Calculated properties

Within PBE, the (100) facet of Ni3Fe (space group Pmmn, No. 59) (8.1 Å film) is found to have a net spin moment of 1.19 μ_B/atom.
CsCl-type MgAu was studied in PBE, where its volume equals 18.0 Å^3/atom. Measurements on it find a volume of 17.31 Å³/atom (diffraction).
Within HSEsol, the (10-11) facet of rhombohedral In2O3 (9.2 Å film) is found to have an ionization energy of 7.82 eV. As measured, In2O3 (Ia-3) has an ionisation energy of 8.15 eV.
The (100) surface of BaSrHf2O6 (space group I-42m) (11.6 Å film) was studied in PBEsol, where its ionization energy equals 5.86 eV.
Within PET-OMat-S (machine-learned potential), neutral Ga_As (next to 3 Ga and 1 In) in InGa2As3 (space group P3m1, No. 156) (24-atom cell, from the pure elements) is found to have a ΔEf of 1.64 eV.
zinc-blende HgTe was studied in PBEsol, where its a-axis lattice constant equals 6.510 Å, its density ρ equals 7.902 g/cm³, its mean nearest-neighbour (NN) spacing equals 2.819 Å and its mean Te–neighbor distance (4 nearest neighbors) equals 2.819 Å. In experiments on it, a = 6.453 Å and the density is 8.0855 g/cm³ (coloradoite, X-ray).
Within PBE, neutral v_Si in W2CSi (space group P63/mmc, No. 194) (32-atom cell, from the pure elements) is found to have a ΔEf of 0.84 eV.
Within r²SCAN+D3(BJ), a free-standing 2D crystal of MgSn5O6 (space group Pmm2, No. 25) (2 layers) is found to have a theoretical min. direct gap of 1.934 eV.
Within AM05, In5GaAs6 (space group Cm, No. 8) is found to have a volume of 27.9 Å^3/atom.
The (0001) facet of InAu3O2 (space group R-3m, No. 166) (13.5 Å film) was studied in PBEsol, where its electronic density of states near the Fermi level (within about 0.2 eV) equals 0.019 states/eV per atom.
Al2In4P2As3Sb (space group P1, No. 1) was studied in PBEsol (remark: doubtful: it includes the strain energy of another functional's geometry), where its alloy formation enthalpy from the Cm parent compounds Al6P2As3Sb and In6P2As3Sb equals -3.762 meV atom⁻¹.
Within HSE06@PBE, the (100) facet of HfSiO4 (space group I-4m2, No. 119) (7.5 Å film) is found to have an electron affinity χ of 2.37 eV.